DFT results

When GeBi3InSe7 (P3m1) is calculated with r²SCAN+rVV10, the density is 6.985 g/cm³, the mean distance to the nearest neighbour is 2.815 Å, the lattice constant a is 4.073 Å, the lattice constant c is 22.63 Å and the mean distance from the In site to its 6 nearest neighbours is 2.812 Å.

When YAlSe3 (P6_3/mmc) is calculated with PBE0@PBE, the calculated smallest direct gap is 1.663 eV.

When CePbAl2O6 (R32) is calculated with SevenNet-l3i5 (machine-learned potential), the lowest optical phonon at the zone centre (negative if imaginary) is -104.4 cm⁻¹.

When hexagonal WO3 (P6/mmm) (at 5 GPa) is calculated with DFT-PBEsol, the volume is 14.6 Å³ per atom. In the lab, WO3 (P6/mmm) at ambient pressure shows a volume of 14.99 Å³/atom (diffraction).

We ran MACE-MPA-0+D3(BJ) (machine-learned potential) on Sr2Ta2O7 (Fd-3m) and found that its bulk modulus is 146 GPa.

We ran PET-OMat-S (machine-learned potential) on Zr5TiN6 (C2/m) (remark: without LO-TO splitting) and found that its highest zone-center phonon is 515 cm⁻¹.

We ran DFT-PBEsol on Mg3Ag2P2S (P4/mmm) and found that its density of states within about 0.2 eV of the Fermi level is 0.375 states/eV per atom.

When Al2PAs (Pmn2_1) is calculated with r²SCAN+rVV10 (remark: doubtful), the hole mass (harmonic mean over directions) is 0.452 m_e.

When Li4Pt2AgAl (R-3m) is calculated with MACE-MPA-0 (machine-learned potential), the lowest optical phonon at the zone centre (negative if imaginary) is 55.02 cm⁻¹.

When Ca2OTe (R-3m) is calculated with SevenNet-0 (machine-learned potential) (remark: without LO-TO splitting), the highest zone-center phonon is 233 cm⁻¹.

When TiGeO4 (P2_1/c) (-4.5% uniaxial strain along [100], other dimensions held) is calculated with DFT-PBEsol, the energy relative to the unstrained cell is 25.25 meV/atom and the uniaxial stress, positive in tension is -17.65 GPa.

When CdZrO3 (R3c) (+3% uniaxial strain along [1-100]) is calculated with DFT-PBE, the electron effective mass is 0.42 electron masses.

We ran PW91 on NbTi3Si2Ge2 (Pmmm) and found that its density of states within about 0.2 eV of the Fermi level is 0.604 states/eV per atom.

When Hf2ZrSiS8 (Pmm2) (at 4.5 GPa) is calculated with DFT-PBE, the volume is 20.5 Å³ per atom.

We ran DFT-PBE on SiO2 (Fd-3m) and found that its lattice constant a is 7.461 Å, its density is 1.921 g/cm³, its mean distance to the nearest neighbour is 1.615 Å, its shortest distance from Si to its first shell of neighbours is 1.615 Å and its longest distance from Si to its first shell of neighbours is 1.615 Å. Measurements on it find a = 7.16 Å (α-cristobalite (cubic), high-temperature cubic form) and a density of 2.2 g/cm³ (β-cristobalite (high), high-temperature phase).

We ran RPBE on TaNbP2 (P3m1) (remark: doubtful) and found that its density of states within about 0.2 eV of the Fermi level is 0.416 states/eV per atom.

When InGaAl2P4 (R3m) is calculated with GFN1-xTB (tight binding), the volume is 22.8 Å³ per atom.

When MnP-type PdGe (Pnma) (+2% biaxial strain in the (010) plane, other dimensions held) is calculated with DFT-PBEsol, the density of states within about 0.2 eV of the Fermi level is 0.312 states/eV per atom, the energy relative to the unstrained cell is 11.09 meV/atom and the mean in-plane stress, positive in tension is 5.430 GPa.

When Na2SnWO6 (R-3) (-1.5% biaxial strain in the (0001) plane) is calculated with PET-OMAD-S (machine-learned potential), the energy relative to the unstrained cell is 4.591 meV/atom and the mean in-plane stress, positive in tension is -4.275 GPa.

We ran DFT-PBE on RbFe2Se3 (Cmcm) (on the lattice of CsFe2Se3) (remark: doubtful) and found that its magnetic moment is 0.99 μB per atom.

When AlCl3 (C2/m) is calculated with PBE+D3(BJ) (remark: without LO-TO splitting), the highest zone-center phonon is 443 cm⁻¹.

We ran SevenNet-l3i5 (machine-learned potential) on VWTi2O8 (Pmmm) (remark: doubtful: it relaxed to a cell whose proportions differ from the given one's by over 8%) and found that its bulk modulus is 222 GPa.

When rhombohedral BiAlO3 (R3c) (-2.25% biaxial strain in the (0001) plane, other dimensions held) is calculated with HSE06@PBE, the calculated smallest direct gap is 3.973 eV.

When ScGa5Al2O12 (R3) is calculated with MACE-MPA-0 (machine-learned potential), the shear modulus (Hill average) is 91.99 GPa, the Young's modulus (Hill average) is 239.4 GPa, the elastic constant C11 is 355.0 GPa, the elastic constant C12 is 161.4 GPa, the elastic constant C13 is 117.1 GPa and the elastic constant C33 is 317.3 GPa.